Calculated properties

Experiment gives Li3Ag (Fm-3m) a = 6.515 Å (X-ray powder diffraction). Calculations on Li3Ag [Fm-3m] with r2SCAN meta-GGA (remark: doubtful) yield a unit-cell parameter a of 6.409 Å.

With DFT (PBE), we obtain for Zn replacing Ag (Zn_{Ag}) in L1₂-ordered AgPt3 (1 of 8 replaced) a unit-cell parameter a of 3.988 Å, an average bond length at the dopant site (12 nearest neighbors) of 2.785 Å and a lattice volume change on a per-atom basis of -0.611 %.

Calculations on Zr substituting for V in tetragonal LaVO4 [I41/amd] (1 in 6) with DFT (PBE) yield a unit-cell parameter a of 7.535 Å, a lattice parameter c of 6.680 Å, an average bond length at the dopant site (4 nearest neighbors) of 1.962 Å and a lattice volume change on a per-atom basis of 2.196 %.

With r2SCAN meta-GGA, we obtain for Hf replacing Nb (Hf_{Nb}) in TaNbAsP [Pc, No. 7] (1 of 8 replaced) a unit-cell parameter a of 4.798 Å, a b-axis lattice constant of 4.806 Å, a lattice parameter c of 6.298 Å, an average bond length at the dopant site (6 nearest neighbors) of 2.615 Å and a lattice volume change on a per-atom basis of 0.723 %.

Calculations on Sb replacing Sn (Sb_{Sn}) (next to 4 Ge) in Sn3CGe2 [P3m1, No. 156] (1 of 12 replaced) with DFT (PBE) yield a unit-cell parameter a of 4.143 Å, a lattice parameter c of 10.29 Å, an average bond length at the dopant site (4 nearest neighbors) of 2.665 Å and a lattice volume change on a per-atom basis of 0.781 %.

Calculations on Cr replacing Ir (Cr_{Ir}) in IrO2 [P42/mnm, No. 136] (1 of 8 replaced) with DFT (PBEsol) yield a unit-cell parameter a of 4.477 Å, a lattice parameter c of 3.133 Å, an average bond length at the dopant site (6 nearest neighbors) of 1.927 Å and a lattice volume change on a per-atom basis of -1.344 %.

Calculations on AlGaS2Te [Imm2, No. 44] with r2SCAN meta-GGA yield a unit-cell parameter a of 7.106 Å, a b-axis lattice constant of 7.129 Å and a lattice parameter c of 10.19 Å.

Calculations on Se replacing P (Se_{P}) in B6P [R-3m, No. 166] (1 of 4 replaced) with r2SCAN meta-GGA yield a unit-cell parameter a of 6.008 Å, a lattice parameter c of 12.00 Å, an average bond length at the dopant site (3 nearest neighbors) of 1.966 Å and a lattice volume change on a per-atom basis of 2.510 %.

Calculations on O substituting for N (next to 5 Sc and 1 Y) in YSc2N3 [I4/mmm] (1 in 15) with r2SCAN meta-GGA yield a unit-cell parameter a of 3.299 Å, a lattice parameter c of 13.87 Å, an average bond length at the dopant site (6 nearest neighbors) of 2.362 Å and a lattice volume change on a per-atom basis of -0.388 %.

Calculations on TiGa3 [Pm-3m, No. 221] with r2SCAN meta-GGA yield a unit-cell parameter a of 3.951 Å.

With DFT (PBEsol), we obtain for a 2D form of PbSe a unit-cell parameter a of 4.326 Å, an avg. NN distance r_NN of 2.798 Å, a distance between the outermost atomic planes of 2.856 Å and a Se–neighbour distance averaged over the 5 closest atoms of 3.008 Å.

With DFT (PBEsol), we obtain for KLaTi2O6 [Pmm2, No. 25] a unit-cell parameter a of 3.884 Å, a b-axis lattice constant of 7.802 Å and a lattice parameter c of 3.888 Å.

Calculations on WMoSi4 [C2/m] with DFT (PBE) yield a unit-cell parameter a of 8.505 Å, a b-axis lattice constant of 3.224 Å, a lattice parameter c of 6.447 Å, a theoretical density of 7.961 g/cc, an avg. NN distance r_NN of 2.609 Å and a ∠(a, c) of the conventional cell of 112.3 °.

Calculations on VSnS4 [P2/m, No. 10] with PBE+D3(BJ) yield a unit-cell parameter a of 5.420 Å, a b-axis lattice constant of 3.444 Å, a lattice parameter c of 6.273 Å, a theoretical density of 4.225 g/cc, an avg. NN distance r_NN of 2.407 Å and a ∠(a, c) of the conventional cell of 90.80 °.

With DFT-LDA, we obtain for CdZnSeTe [R3m, No. 160] a unit-cell parameter a of 4.218 Å, a lattice parameter c of 21.05 Å, a theoretical density of 5.905 g/cc, an avg. NN distance r_NN of 2.554 Å and a shortest interatomic distance of 2.522 Å.

Calculations on Pd substituting for Pt in Pt [Fm-3m] (1 in 27) with r2SCAN meta-GGA yield a unit-cell parameter a of 3.938 Å, an average bond length at the dopant site (12 nearest neighbors) of 2.779 Å and a lattice volume change on a per-atom basis of -0.122 %.